Calculated properties

According to r²SCAN, SrMnAsF (space group P4/nmm) has a formation energy per atom of -2.23 eV atom⁻¹.
According to HSE06 with spin-orbit coupling where it matters, averaged at 300 K, ordered PbZr0.75Ti0.25O3 (space group Pm) has an average effective mass of holes with the HSE06 hybrid functional of 0.75 m₀.
At the linear response in r2SCAN level, Hf5C4O (space group C2/m) shows a λep of 0.44.
According to r²SCAN, Si2BP (space group P222_1) has a formation energy per atom of -0.06 eV atom⁻¹.
According to r²SCAN, Nb5Te4(120) surface (space group I4/m) (remark: perhaps lowered by a distortion) has a specific surface energy of 0.40 J/m^2.
According to r2SCANh, CuAlTeS (space group Cc) has a formation energy per atom of -0.71 eV atom⁻¹.
According to r²SCAN, GaTa4Si (space group P4/mcc) has an incompressibility of 214 GPa.
At the HSE level, AuScS2 (space group R-3m) shows a theoretical smallest valence-to-conduction band separation at the same k-point of 3.00 eV and a theoretical Eg (with SOC) of 1.93 eV.
According to Boltzmann equation in r2SCAN, mullite-type Fe4Bi2O9 has a fraction of the phonon thermal conductivity carried by interband tunneling at room temperature (r2SCAN BTE) of 13.15 % and a ⟨Γ/ω⟩ (phonon BTE, r2SCAN, 300 K) of 3.03 %.
At the r²SCAN level, Nb5Ti (space group Cmmm) shows a formation energy per atom of 0.02 eV atom⁻¹.
At the HSE level, Al2BiNdO6 (space group Imm2) (remark: 4f levels left out) shows a theoretical band-gap energy of 4.11 eV.
At the r²SCAN level, Ga3Co (space group P4_2/mnm) shows a mean atomic volume of 15.3 A^3/atom. In the lab, it shows a volume of 15.33 Å³/atom (diffraction).
At the r²SCAN level, NbHf2C3 (space group P-3m1) shows a Drude plasma frequency calculated with r2SCAN of 4.81 eV, a r2SCAN resistivity of a square wire of width 8 nm at room temperature of 46.7 μΩ cm, a phonon contribution to the resistivity at 77 K (Ziman formula, r2SCAN meta-GGA) of 2.82 μΩ cm, an electron transport lifetime τtr at room temperature (Drude model, r2SCAN) of 7.8 fs, a relative temperature coefficient of the electron-phonon resistivity, d(ln ρ)/dT, at room temperature of 0.447 % per K and a ρ_max/ρ_min over crystal directions in r2SCAN of 1.04.
At the phonons at Γ and the response to a field (r2SCAN) level, BiLaO4 (space group C2/c) shows an εs (AMSET input) of 17.4 and an effective polar optical phonon energy of 53 meV.
According to r2SCAN+rVV10, Pb3BaTe4 (space group R-3m) has a ρ of 7.25 g/cm^3, an E_compound − E_competing phases of 23 meV per atom and a cohesive energy of the solid of 3.57 eV atom⁻¹.
At the r²SCAN level, Dy3CS2 (space group Immm) shows an elastic shear modulus of 76 GPa and a Young's modulus E of 185 GPa.